Calculated properties

hexagonal Hf3Fe3PbGe2 (P-62m) was studied in DFT-PBE, where its mean atomic volume equals 16.6 Å3/atom.

The (100) surface of MnP-type PdSi (Pnma) (8.3 Å film) was studied in DFT-PBEsol, where its E_vac − E_F equals 4.94 eV.

Within MACE-MPA-0 (machine-learned potential), Ge2ScBi3Se4Te4 (Pmm2) (remark: doubtful: the cell and its end members may not have kept one structure) is found to have an E_mix (ref. GeSc2Se2Te2 and GeBi2Se2Te2, both Pmm2) of 44.11 meV per atom.

A neutral missing Mg atom (site 2 of 3) in rhombohedral Mg3Zn4O7 (R3m) (42-atom cell, from the pure elements) was studied in DFT-PBEsol, where its formation energy equals 8.53 eV.

hexagonal FeGe (P6/mmm) was studied in DFT-PBEsol, where its magnetization M equals 0.64 μB/atom. Experiment gives FeGe (B20, P213) a saturation moment per atom of 0.5 μB (bulk, field-saturated helimagnet).

The (001) surface of C49 TiSi2 (Cmcm) (3.6 Å film) was studied in DFT-PBE (remark: doubtful: it includes the strain energy of another functional's geometry), where its surface energy σ equals 1.69 J/m2.

Within AM05, the (010) surface of GaAl2PAs2 (Imm2) (12.0 Å film) is found to have an IP of 5.14 eV.

Within DFT-PBE, the (110) surface of zinc-blende ZnSe (F-43m) (12.2 Å film) is found to have an IP of 5.70 eV. Measurements on the (110) surface of ZnSe (F-43m) find an ionisation energy of 6.82 eV ((110) face).

A two-dimensional crystal of tetragonal Ga2SbAs (P4mm) (3 layers) was studied in PBE+D3(BJ) (remark: doubtful), where its E_vac − E_F equals 4.98 eV.

Within BLYP, a neutral missing Si atom (next to 4 Si) in tetragonal Si3C (P-4m2) (32-atom cell, Si-rich) (remark: doubtful: it includes the strain energy of another functional's geometry) is found to have a formation energy of -1.45 eV.

Within MACE-MPA-0 (machine-learned potential), a Sb substitutional on Te (next to 2 Cd and 2 Hg) in monoclinic CdHgSTe (P2) (1 in 6) is found to have an energy of substitution of 0.69 eV.

A (10-10)-oriented surface of hexagonal diamond Sn (8.0 Å film, hydrogen-capped) was studied in PBE+D3(BJ), where its E_vac − E_CBM equals 3.94 eV.

Within GFN1-xTB (tight binding), a neutral Si vacancy (site 3 of 7) in CGe4Si7 (Cm) (36-atom cell) is found to have an average DOS within approximately ±0.4 eV of the Fermi level of 0.270 states/eV per atom.

A (11-20)-oriented surface of trigonal Al3As2Sb (P3m1) (4.2 Å film) was studied in HSE06@PBE, where its IP equals 5.83 eV.

Within DFT-r2SCAN, Zn2PBr (P3m1) is found to have a cell parameter a of 3.983 Å and a c of 6.982 Å.

Within DFT (LDA), a Sb substitutional on Se in hexagonal ZrSSe (P-6m2) (1 in 8) is found to have an average DOS within approximately ±0.4 eV of the Fermi level of 0.501 states/eV per atom.

A (110)-oriented surface of tetragonal RuAl2 (I4/mmm) (17.8 Å film) was studied in DFT-PBE, where its calculated band gap equals 0.00 eV. In experiments on bulk RuAl2 (Fddd), the band gap is 0.3 eV (polycrystal, 95% dense, Arrhenius fit of resistivity above 500 K).

Within DFT-PBEsol, a (100)-oriented surface of orthorhombic Cu3Al (Pmmn) (6.3 Å film) is found to have a surface energy σ of 1.55 J/m2.

A two-dimensional crystal of monoclinic Sn2PtS4Se2 (C2/m) (2 layers) was studied in optB88-vdW, where its calculated band gap equals 0.97 eV.

Within HSE06@PBE, InGa2Al2N5 (Cm) is found to have a calculated band gap of 2.86 eV.

Within DFT-PBEsol, a (100) slab of TiSi (about 7 Å thick, with Zr for the outermost Ti) is found to have an average DOS within approximately ±0.2 eV of the Fermi level of 0.536 states/eV per atom.

TaNbP2 (Pc) was studied in SCAN (remark: doubtful: it includes the strain energy of another functional's geometry), where its formation energy from the elements equals -0.99 eV atom⁻¹.

Within DFT-PBE, a (11-20)-oriented surface of hexagonal WMoSb2 (P-6m2) (5.4 Å film) is found to have an E_vac − E_F of 4.18 eV.

tetragonal Cs3KCl2I2 (I4/mmm) was studied in DFT-PBEsol, where its modulus of rigidity (Hill average) equals 5.46 GPa, its E_VRH equals 14.18 GPa, its Γ-point frequency of the computational cell's topmost phonon branch equals 141.1 cm⁻¹, its ν_VRH equals 0.300, its longitudinal sound velocity v_l (polycrystalline) equals 2.385 km/s and its polycrystalline shear wave velocity equals 1.275 km/s.